DFT results

Calculations on LaYNb$_{2}$O$_{8}$ (C2) with GGA-PBE (remark: doubtful) yield a direction-averaged hole mass m$_{h}$ (harmonic mean) of 1.764 mₑ. Measurements on NiSi2 (Fm-3m) at ambient pressure find a resistivity of 50 μΩ cm. Calculations on CaF2-type nickel disilicide (at p = 4 GPa) with r²SCAN yield an electrical resistivity at 300 K of 11.3 uOhm cm. Calculations on CdPtF$_{6}$ (R$\bar{3}$) with PET-OMAD-S (machine-learned potential) yield an incompressibility of 28 GPa. Experimentally, BeSe (F-43m) has a highest zone-centre phonon of 501 cm⁻¹ (film, Raman scattering). With GFN1-xTB (tight binding), we obtain for zinc-blende beryllium selenide (remark: without LO-TO splitting) a highest Γ-point phonon frequency of 553 cm⁻¹. With r²SCAN, we obtain for NbWCo6 (P-6m2) (remark: without LO-TO splitting) a highest Γ-point phonon frequency of 312 cm⁻¹. In experiments on CdTe (F-43m), the volume is 34.01 Å³/atom (diffraction). With GGA-PBEsol, we obtain for cadmium telluride (CdTe) a volume per atom of 34.2 Å3/atom. Calculations on TaTi$_{2}$C$_{2}$N (P$\bar{3}$m1) with PET-OMat-S (machine-learned potential) yield a C44 of 180.8 GPa, an isotropic Poisson ratio (VRH) of 0.241, a longitudinal sound velocity v$_{l}$ (polycrystalline) of 7.608 km/s, a transverse elastic wave velocity in the polycrystal of 4.442 km/s and a θ$_{D}$^el of 672.3 K. With GGA-PBEsol, we obtain for TaNbMoC2 (R3m) a volume per atom of 12.2 Å3/atom. Calculations on ScYN$_{2}$ (R3m) with GGA-PBE yield a calculated direct band gap of 2.239 eV. Experimentally, Co2P (Pnma) has a volume of 10.92 Å³/atom (diffraction). With GGA-PBE, we obtain for Co2P (Fm-3m) a volume per atom of 11.4 Å3/atom. With HSE06@PBE, we obtain for B2NP (P-4m2) (+1% uniaxial strain along [001], other dimensions held) a calculated direct band gap of 1.413 eV. Calculations on Ag$_{2}$CuAl (P3m1) with PET-OMat-S (machine-learned potential) yield an incompressibility of 99 GPa. Calculations on Mg$_{3}$PbS$_{4}$ (Pm$\bar{3}$m) with PET-OMAD-S (machine-learned potential) yield an incompressibility of 67 GPa. In the lab, MgTe (P63mc) shows a band gap of 3.49 eV (β, wurtzite, direct). With GW (G0W0 from LDA), we obtain for wurtzite magnesium telluride (P6$_{3}$mc) a calculated direct band gap of 3.584 eV. With GGA-PBEsol, we obtain for face-centered cubic lithium metal (biaxially strained by +2.4% in the (110) plane) (remark: doubtful) a strain-induced change in total energy of 1.271 meV atom⁻¹. With DFT-LDA, we obtain for Rb$_{6}$TeSe$_{2}$ (Immm) an electron effective mass of 0.29 mₑ. With PET-OMAD-S (machine-learned potential), we obtain for CaPb (P4/mmm) an incompressibility of 31 GPa. Calculations on RhCu (P3m1) with GGA-PBEsol yield a N(E) within ~0.2 eV of E$_{F}$ of 1.044 states/eV per atom, an avg. Fermi velocity v$_{F}$ of 3.406 10⁵ m/s, an intraband plasma frequency ω$_{p}$ (isotropic average) of 5.765 eV, an intraband plasma frequency ω$_{p}$ (E ∥ ab) of 6.082 eV, an unscreened plasma frequency along c of 5.072 eV and a direction-averaged resistivity scaling figure of merit (ρ$_{0λ}$) of 7.159 10⁻¹⁶ Ω m². Calculations on TiWIrCu (P4mm) with GGA-PBEsol yield a ρλ perpendicular to the c-axis of 11.13 10⁻¹⁶ Ω m² and an out-of-plane (c-axis) ρλ product of 17.71 10⁻¹⁶ Ω m². In the lab, CdS (wurtzite, P63mc) at ambient pressure shows a hole mass of 0.8 m_e. With PBE+D3, we obtain for wurtzite cadmium sulphide (at p = 4.5 GPa) a direction-averaged hole mass m$_{h}$ (harmonic mean) of 0.360 mₑ. With GGA-PBEsol, we obtain for anti-CdCl2-type caesium oxide (R$\bar{3}$m) (at p = 3 GPa) an electron effective mass of 0.33 mₑ. With GGA-PBE, we obtain for B3N2As (I-4m2) (+0.8% biaxial strain in the (001) plane) a strain-induced change in total energy of 1.638 meV atom⁻¹ and a half-trace of the in-plane stress tensor (compression negative) of 4.161 GPa. With GGA-PBEsol, we obtain for tetragonal PTO (remark: doubtful) an electron effective mass of 0.84 mₑ. With r²SCAN, we obtain for B2 CoGa (Pm$\bar{3}$m) (fixed CoAl cell) a C12 of 202.9 GPa, a C44 of 139.3 GPa, a highest spin magnetic moment among all atomic sites of 0.419 μB, an isotropic Poisson ratio (VRH) of 0.366, a longitudinal sound velocity v$_{l}$ (polycrystalline) of 5.602 km/s and a transverse elastic wave velocity in the polycrystal of 2.573 km/s. Measurements on CeO2 (Fm-3m) at ambient pressure find a volume of 13.20 Å³/atom (diffraction). Calculations on cubic cerium dioxide (at p = 5 GPa) with r²SCAN yield a volume per atom of 13.1 Å3/atom. Calculations on CaMg3O4 (Pm-3m) with GGA-PBEsol yield an incompressibility of 143 GPa. Experiment gives PbCl2 (orthorhombic, Pnma) a band gap of 4.88 eV (298 K). With GGA-PBEsol, we obtain for lead(II) chloride (PbCl$_{2}$) (Fm$\bar{3}$m) a calculated bandgap energy of 3.25 eV. Experimentally, ZrH (P42/mmc) has a volume of 13.01 Å³/atom (diffraction). Calculations on gamma-ZrH (P42/mmc) with GGA-PBE yield a volume per atom of 13.1 Å3/atom. Calculations on CsRbI$_{2}$ (P4/mmm) with DFT-LDA yield a shear modulus (VRH average) of 5.58 GPa, a Young's modulus (Voigt–Reuss–Hill average) of 14.77 GPa, a frequency of the highest optical mode at Γ in the computed cell of 87.54 cm⁻¹, an isotropic Poisson ratio (VRH) of 0.324, a longitudinal sound velocity v$_{l}$ (polycrystalline) of 2.303 km/s and a transverse elastic wave velocity in the polycrystal of 1.176 km/s. With DFT-LDA, we obtain for rhombohedral aluminum carbide (biaxially strained by -1.6% in the (0001) plane) a calculated direct band gap of 1.983 eV. With revPBE+D3, we obtain for RbO (P6$_{3}$/mmc) (remark: doubtful: it relaxed to a cell whose proportions differ from the given one's by over 8%) a direction-averaged hole mass m$_{h}$ (harmonic mean) of 2.529 mₑ. With PET-MAD-S 1.6 (machine-learned potential), we obtain for zinc oxide (ZnO) ((0001) biaxial strain, ε$_{∥}$ = +3.6%, ε$_{⊥}$ = 0) a strain-induced change in total energy of 30.07 meV atom⁻¹ and a half-trace of the in-plane stress tensor (compression negative) of 10.56 GPa.